Computed values

[PBE+D3(BJ)] ScNbSe2Te2 (Pmn21), sheet, 2 layers (remark: doubtful): density of states within about 0.2 eV of the Fermi level = 0.352 states/eV per atom
[DFT (PBEsol)] BeO (P42/mnm), (100) surface, 11.5 Å film: ionization potential = 6.97 eV
[DFT (r2SCAN)] BiGaRu2 (P21, monoclinic), (001) facet, 10.1 Å film: density of states within about 0.2 eV of the Fermi level = 0.925 states/eV per atom
[DFT (PBEsol)] NbTaLi2O6 (R3, rhombohedral): calculated widest gap near the Fermi level = 3.491 eV, calculated gap between filled and empty levels = 3.491 eV
[PBEsol+D3] AlN (Fm-3m): calculated smallest direct gap = 5.618 eV [expt.: AlN (F-43m): smallest direct gap = 5.93 eV (film, spectroscopic ellipsometry)]
[DFT (r2SCAN)] ordered Ge0.1875Si0.8125 (P1, triclinic), point defect Ga(Si) (site 4 of 13), 1 in 26: substitution energy = 0.51 eV
[DFT (r2SCAN)] Al5GaAsP5 (Pmm2, orthorhombic), neutral point defect P(Al) (next to 1 As and 3 P), 24-atom cell (remark: doubtful): net spin moment of the cell = 0.078 μB
[DFT (PBE)] hexagonal close-packed Y, (10-11) facet, 13.6 Å film: calculated band gap = 0.00 eV [expt.: bulk Y (α, P63/mmc): band gap = 0 eV (a metal, no gap)]
[DFT (PBEsol)] Sn2Ir (Fm-3m, cubic), point defect Sb(Sn), 6.25% Sb (remark: doubtful: the k-mesh, or the interpolation on it, may be too coarse): density of states within about 0.4 eV of the Fermi level = 0.408 states/eV per atom
[DFT (LDA)] ordered Mg0.5Zn0.5Se (R3m, rhombohedral), (11-20) facet, 8.1 Å film: ionization potential = 6.12 eV
[DFT (r2SCAN)] Al2BP3 (Pm, monoclinic) (remark: doubtful: it includes the strain energy of another functional's geometry): energy of formation = -0.44 eV per atom
[PET-OMat-S (machine-learned potential)] CoMo2 (I4/mcm, tetragonal): energy of formation = 0.00 eV per atom
[DFT (r2SCAN)] BiScSb2Se6, point defect Mn(Sc) in a sheet, 1 in 4 (remark: doubtful): ionization potential = 6.02 eV
[DFT (PBEsol)] ordered InAs0.8Sb0.2 (R3m, rhombohedral), (11-20) facet, 8.7 Å film: ionization potential = 4.84 eV
[DFT (PBEsol)] rock-salt LiCl (Fm-3m), (110) surface, 3.6 Å film: electron affinity = 1.74 eV
[PBE+D3(BJ)] SbP2 (P21/m), sheet, 1 layer: mean distance to the nearest neighbour = 2.388 Å, height between the outermost atoms = 3.046 Å, lattice constant a = 3.582 Å, lattice constant b = 7.931 Å
[DFT (r2SCAN)] RuB2-type OsB2, neutral point defect H(i), 24-atom cell: largest shift of a host atom = 0.029 Å
[DFT (PBEsol)] AgMg2 (I4/mmm, tetragonal): density of states within about 0.2 eV of the Fermi level = 0.264 states/eV per atom, mean Fermi velocity = 11.77 10⁵ m/s, shear modulus (Hill average) = 27.20 GPa, Young's modulus (Hill average) = 69.89 GPa, elastic constant C11 = 81.94 GPa, elastic constant C12 = 47.78 GPa
[DFT (PBE)] Pt4NiPdFeMn (Amm2, orthorhombic): energy of formation = -0.26 eV per atom
[DFT (PBE)] NiCoSi4 (P4/mmm, tetragonal), point defect Fe(Ni), 1 in 4: density of states within about 0.4 eV of the Fermi level = 0.284 states/eV per atom
[HSE06@PBE] ordered ZnS0.5Te0.5 (R3m, rhombohedral), (11-20) facet, 8.1 Å film: calculated smallest direct gap = 2.751 eV
[SevenNet-l3i5 (machine-learned potential)] B1 NbC, (110) facet, 9.4 Å film: surface energy = 2.43 J/m² [expt.: NbC (Fm-3m): mean surface energy = 2.35 J/m²]
[DFT (PBEsol)] vacancy-ordered double perovskite MoCs2Cl6 (Fm-3m, cubic), neutral point defect Cs(i), 36-atom cell (remark: doubtful): density of states within about 0.4 eV of the Fermi level = 0.351 states/eV per atom, spin polarisation near the Fermi level = 99.76 %
[optB86b-vdW] ZrTiO4 (Pmc21), neutral Ti vacancy, 24-atom cell, from the pure elements (remark: doubtful: it includes the strain energy of another functional's geometry): defect formation energy = 15.56 eV